Simulation summary

| Compound | Space group | System | measured | Method | Remark | WF [eV] |
|---|---|---|---|---|---|---|
| NbS2 | - | sheet | - | DFT (PBE) | - | 5.4 |
| C54 TiSi2 (100) surface | - | 6.0 Å thick layer | TiSi2 (Fddd): work function = 3.95 eV | DFT (PBEsol) | - | 4.0 |
| Nb2AsP | Imm2 | (010) surface, 5.1 Å film | - | r2SCAN meta-GGA | - | 4.5 |
| monoclinic HfZrMo2C4 (010) surface | C2/m | 4.7 Å thick layer | - | DFT (PBEsol) | - | 3.9 |
| orthorhombic TiMoTe4 | Pmn21 | sheet, 1-layer-thick film | - | DFT-LDA | doubtful | 5.2 |
| hexagonal CoZn (11-20) surface | P-6m2 | 3.8 Å thick layer | - | DFT (PBEsol) | - | 4.0 |
| trigonal AlWCN (11-20) surface | P3m1 | 6.2 Å thick layer | - | DFT (PBE) | - | 4.3 |
| Ni2InSb | Pmn21 | (100) surface, 3.8 Å film | - | DFT-LDA | - | 4.4 |
| B2 CoGa (110) surface | - | 6.1 Å thick layer | - | MS2 | - | 4.9 |
| FeCoB2 | Pmc21 | (010) surface, 11.8 Å film | - | DFT (PBE) | - | 4.6 |
| Td-WTe2 | - | sheet, 2-layer slab | WTe2 (Pmn21): work function = 4.9 eV ((001) face, laser ARPES) | r2SCAN+rVV10 | - | 4.5 |
| TiAl4 | R-3m | (11-20) surface, 4.4 Å film | - | DFT (PBE) | - | 4.0 |